Computed values

DFT-PBE run on ordered In0.5Ga0.5P0.5Sb0.5 (R3m, rhombohedral), zinc replacing gallium, site fraction 1/7 finished: mean density of states in a window of roughly ±0.4 eV centred on EF = 0.155 states/eV per atom
DFT-PBEsol run on MoSnS2Se2 (Pm, monoclinic) finished: mean density of states in a window of roughly ±0.2 eV centred on EF = 0.371 states/eV per atom
r2SCAN+D3(BJ) run on Sb4Se3Te3 (C2/m) finished: average spacing between neighboring layers = 10.02 Å
DFT-r2SCAN run on L10 AuPd, indium replacing palladium, site fraction 1/16 finished: mean density of states in a window of roughly ±0.4 eV centred on EF = 0.514 states/eV per atom
DFT-HSE06 run on WMoS4, neutral S-on-Mo antisite in a sheet, 36-atom cell finished: electron affinity = 4.9 eV
PET-OMAD-S (machine-learned potential) run on InGa3Sb4 (P-43m) finished: VRH shear modulus G = 25.14 GPa, Hill-averaged Young's modulus = 64.15 GPa, max. Γ phonon freq. (computed cell) = 206.7 cm-1, enthalpy of mixing ΔH_mix from the F-43m end members InSb and GaSb = 11.88 meV atom⁻¹, isotropic Poisson ratio (VRH) = 0.276, empirical Vickers hardness estimate = 3.796 GPa
DFT-r2SCAN run on Ge2SiN4 (I-42d, tetragonal), indium replacing silicon, site fraction 1/4 finished: net μ_spin per cell = 0.999 Bohr magnetons, largest single-site spin moment (m_max) = 0.090 Bohr magnetons
DFT (LDA) run on InGaAlN3 (P21) finished: Al–neighbour distance averaged over the 4 closest atoms = 1.883 Å
DFT-HSE06 run on titanium dioxide (P3121, trigonal), (10-11)-oriented surface, t_film = 3.9 Å finished: electron affinity = 4.2 eV [observed: TiO2 (phase not stated): electron affinity = 4 eV]
WC run on GeSi2C2Sn (P3m1), B substituting for Ge, 1 in 4 (remark: doubtful: it includes the strain energy of another functional's geometry) finished: energy of substitution = -1.1 eV
PET-OMat-S (machine-learned potential) run on CGeSi4 (Imm2, orthorhombic), (010)-oriented surface, t_film = 7.2 Å finished: surface energy σ = 1.1 J/m²
DFT-r2SCAN run on K2TaSbO6 (P4/mmm), N substituting for O (next to 2 Ta), 8.33% N finished: unit-cell parameter a = 4.013 Å, unit-cell parameter c = 7.919 Å, average nearest-neighbor distance at the 2-coordinate dopant site = 2.038 Å, relative change in mean atomic volume = 1.486 %
MACE-MPA-0 (machine-learned potential) run on WTaS4 (Cm, monoclinic), atomically thin sheet, 1-layer (remark: doubtful: it includes the strain energy of another functional's geometry) finished: E_form = -0.9 eV/atom
DFT-r2SCAN run on B2 cobalt aluminide (Pm-3m, cubic), (110)-oriented surface, t_film = 10.1 Å finished: WF = 4.9 eV
SevenNet-0 (machine-learned potential) run on Nb2ScYO8 (P2, monoclinic) finished: VRH shear modulus G = 40.10 GPa, Hill-averaged Young's modulus = 109.0 GPa, max. Γ phonon freq. (computed cell) = 770.0 cm-1, isotropic Poisson ratio (VRH) = 0.358, vL (polycrystal) = 6.098 km s⁻¹, polycrystalline shear wave velocity = 2.864 km s⁻¹
WC run on Ni2CoSi6 (C2/m, monoclinic), neutral silicon on the cobalt site, 36-site supercell finished: mean density of states in a window of roughly ±0.4 eV centred on EF = 0.270 states/eV per atom
HSE03 run on Mg2Bi3SbO12 (Cmm2) finished: theoretical bandgap energy = 1.1 eV
PBE+U run on magnesium metavanadate (C2/m, monoclinic), (110)-oriented surface, t_film = 6.4 Å (remark: doubtful: it includes the strain energy of another functional's geometry) finished: surface energy σ = 0.5 J/m²
DFT-PBE run on PtS (P42/mmc), neutral S-on-Pt antisite, under -1% of biaxial strain in the (001) plane, 32-atom cell, Pt-rich finished: formation energy E_f = 2.2 eV
r2SCAN+D3(BJ) run on BiSb3SeTe5 (R3m, rhombohedral), nitrogen replacing selenium, site fraction 1/4 finished: theoretical max. energy gap near EF = 0.531 eV, theoretical energy gap between occupied and unoccupied states = 0.000 eV
DFT-PBE run on silicon diselenide (I-42d, tetragonal), (110)-oriented surface, t_film = 6.0 Å finished: theoretical bandgap energy = 1.8 eV [observed: bulk SiSe2 (phase not stated): band gap = 2.4 eV]
DFT-PBE run on Rh5Ir (C2/m, monoclinic) finished: E_form = 0.0 eV/atom
DFT-PBEsol run on ordered Cd0.4Zn0.6S0.6Se0.4 (R3m, rhombohedral), (11-20)-oriented surface, t_film = 3.9 Å (remark: doubtful: it includes the strain energy of another functional's geometry) finished: surface energy σ = 0.3 J/m²
LAK run on baddeleyite-type hafnium oxide, (001)-oriented surface, t_film = 5.2 Å (remark: doubtful: it includes the strain energy of another functional's geometry) finished: surface energy σ = 1.4 J/m²
DFT-PBEsol run on HgGeSe2 (Pmn21) (remark: doubtful: the k-points may have missed a band edge, or a crossing of bands) finished: theoretical bandgap energy = 0.3 eV
DFT-PBEsol run on ordered Ga1.5Al0.5O3 (R3, rhombohedral), silicon replacing gallium (site 3 of 3), site fraction 1/12 finished: unit-cell parameter a = 4.947 Å, unit-cell parameter c = 13.40 Å, average nearest-neighbor distance at the 6-coordinate dopant site = 1.831 Å, relative change in mean atomic volume = 0.370 %
DFT-PBE run on aluminum finished: atomic volume = 17 Å³ per atom [observed: volume = 16.60 Å³/atom (diffraction)]
LDA (VWN) run on Li3Pb (Fm-3m), Bi substituting for Pb, 1 in 8 finished: mean density of states in a window of roughly ±0.4 eV centred on EF = 0.318 states/eV per atom
PET-OMat-S (machine-learned potential) run on cubic zirconium nitride, neutral nitrogen self-interstitial, 32-site supercell, μ_N at the N-rich limit finished: formation energy E_f = 2.9 eV
DFT-HSE06 run on AlIn2Sb2As (Imm2, orthorhombic), (100)-oriented surface, t_film = 4.4 Å finished: theoretical minimum direct band gap = 1.916 eV
DFT-r2SCAN run on PdPtSe2S2, atomically thin sheet (remark: doubtful) finished: electron affinity = 4.3 eV
SCAN run on Si2CGe (R3m, rhombohedral), neutral germanium monovacancy (site 2 of 2), 32-site supercell (remark: doubtful: the average over energy may be far from the value at the Fermi level itself, and can even change the other way) finished: mean density of states in a window of roughly ±0.4 eV centred on EF = 0.148 states/eV per atom